Calculated properties

[GGA-PBEsol] AlN (F-43m), at 1.5 GPa: average κL at 300 K = 296.5 W/m·K, directionally averaged lattice thermal conductivity at 300 K without isotope scattering = 297.1 W/m·K [measured: AlN (wurtzite, P63mc) at ambient pressure: thermal conductivity = 180 W/(m K) (ceramic)]
[PET-OMat-S (machine-learned potential)] RbScO2 (P63/mmc): average κL at 300 K = 5.820 W/m·K, κL (⊥ c, 300 K) = 6.626 W/m·K, lattice thermal conductivity parallel to c (300 K) = 4.210 W/m·K, directionally averaged lattice thermal conductivity at 300 K without isotope scattering = 5.855 W/m·K
[PET-MAD-S 1.6 (machine-learned potential)] CaCdF4 (No. 59), 2 + 2 superlattice: average κL at 300 K = 3.673 W/m·K, directionally averaged lattice thermal conductivity at 300 K without isotope scattering = 3.682 W/m·K
[PET-OMat-S (machine-learned potential)] ordered AlP0.6As0.4 (No. 160), -2.4% biaxial strain in the (0001) plane: average κL at 300 K = 42.72 W/m·K, κL (⊥ c, 300 K) = 49.53 W/m·K, directionally averaged lattice thermal conductivity at 300 K without isotope scattering = 42.72 W/m·K
[PET-OMat-S+D3(BJ) (machine-learned potential)] Al5BN6 (No. 157), +2% uniaxial strain along [0001]: average κL at 300 K = 111.6 W/m·K, κL (⊥ c, 300 K) = 109.0 W/m·K, lattice thermal conductivity parallel to c (300 K) = 116.7 W/m·K, directionally averaged lattice thermal conductivity at 300 K without isotope scattering = 112.2 W/m·K
[PET-OMat-S (machine-learned potential)] wurtzite CdSe (No. 186): average κL at 300 K = 8.483 W/m·K, κL (⊥ c, 300 K) = 7.954 W/m·K, lattice thermal conductivity parallel to c (300 K) = 9.540 W/m·K, directionally averaged lattice thermal conductivity at 300 K without isotope scattering = 8.655 W/m·K [measured: thermal conductivity = 9 W/(m K) (300 K, approximate), thermal conductivity = 6.2 W/(m K) (hexagonal, point group 6mm, single crystal, in the basal plane, 293 K), thermal conductivity = 6.9 W/(m K) (hexagonal, single crystal, along c, undoped)]
[GGA-PBEsol] ordered Ga0.5Al0.5N (No. 166), at 4.5 GPa (remark: doubtful): average κL at 300 K = 21.98 W/m·K, κL (⊥ c, 300 K) = 22.20 W/m·K, lattice thermal conductivity parallel to c (300 K) = 21.54 W/m·K, directionally averaged lattice thermal conductivity at 300 K without isotope scattering = 22.16 W/m·K
[r²SCAN+rVV10] r-BN, at 3 GPa (remark: doubtful: two programs disagree under rev-vdW-DF2): average κL at 300 K = 319.8 W/m·K, κL (⊥ c, 300 K) = 468.6 W/m·K, directionally averaged lattice thermal conductivity at 300 K without isotope scattering = 381.2 W/m·K [measured: BN (P63/mmc) at ambient pressure: thermal conductivity = 420 W/(m K) (in the basal plane, 295 K, time-domain thermoreflectance); BN (phase not stated) at ambient pressure: thermal conductivity = 60 W/(m K) (ceramic, 298 to 373 K)]